r²SCAN gives Zr6AuAg (Pm-3) a mean atomic volume of 21.1 Å3/atom.
PET-OMAD-S (machine-learned potential) gives BaNiSn$_3$ (I4mm) ((001) biaxial strain, ε = +2%) a mean atomic volume of 25.4 Å3/atom.
r2SCAN+SOC gives Ba2SrZnS4 (P2/m) a mean atomic volume of 27.6 Å3/atom.
SCAN+rVV10 gives Cs$_3$Au$_3$P$_2$ (R$\bar{3}$m) a mean atomic volume of 31.6 Å3/atom.
LDA gives CaSr2Sb2 (P-3m1) a mean atomic volume of 34.3 Å3/atom.
PBEsol predicts that Cr$_2$MoFe (Fm$\bar{3}$m) (remark: not the ground state) has a mean atomic volume of 12.2 Å3/atom.
HISS gives YScSeS (Cm) a mean atomic volume of 20.7 Å3/atom.
PBEsol predicts that Cu$_4$Ni$_2$Sn$_3$Sb$_3$ (R32) has a mean atomic volume of 17.9 Å3/atom.
HSE06 gives CaYPt$_4$In$_2$ (P$\bar{6}$m2) a mean atomic volume of 20.3 Å3/atom.
PET-OMat-S (machine-learned potential) gives InBi (P63mc) a mean atomic volume of 40.3 Å3/atom. As measured, InBi (P4/nmm) has a volume of 29.88 Å³/atom (diffraction).
r2SCAN+rVV10 predicts that CdSn2I6 (C2/m) (+1% uniaxial strain along [100]) has a mean atomic volume of 39.4 Å3/atom.
PBEsol predicts that TiNiCuAl (F$\bar{4}$3m) has a mean atomic volume of 12.8 Å3/atom.
HSE06 gives D022 tantalum trialuminide a mean atomic volume of 15.7 Å3/atom. When it is measured, the volume is 15.75 Å³/atom (293 K, diffraction).
PBEsol+D3(BJ) predicts that Cu$_2$Ga$_3$ (P$\bar{3}$m1) has a mean atomic volume of 14.4 Å3/atom.
rev-vdW-DF2 predicts that Cu$_2$SnTe$_3$ (Imm2) has a mean atomic volume of 30.0 Å3/atom.
PBEsol+D3(BJ) gives KMg$_4$SbBi$_2$ (P4/mmm) (+1.6% axial strain in the [001] direction) a mean atomic volume of 29.2 Å3/atom.
HSE06 gives Rh2PtCu2Al3 (Cmm2) a mean atomic volume of 13.5 Å3/atom.
MS0 predicts that KIrS$_2$ (R3m) (-1.5% axial strain in the [0001] direction) has a mean atomic volume of 19.9 Å3/atom.
LDA predicts that CsTlBr2 (R-3m) has a mean atomic volume of 37.7 Å3/atom.
TM predicts that AgGa$_4$AlSe$_8$ (P$\bar{4}$2m) has a mean atomic volume of 24.1 Å3/atom.
r2SCAN+D4+SOC predicts that ordered AuGa$_{0.5}$Al$_{0.5}$Se$_2$ (I$\bar{4}$2m) has a mean atomic volume of 24.0 Å3/atom.
SevenNet-0 (machine-learned potential) gives LiAgPbF6 (P312) a mean atomic volume of 15.0 Å3/atom.
PBEsol gives CoPt$_8$ (I4/mmm) a mean atomic volume of 14.6 Å3/atom.
GFN1-xTB (tight binding) predicts that indium nitride (InN) (F$\bar{4}$3m) (+2% axial strain in the [110] direction) has a mean atomic volume of 17.5 Å3/atom. Experimentally, unstrained InN (P63mc) has a volume of 15.39 Å³/atom (diffraction).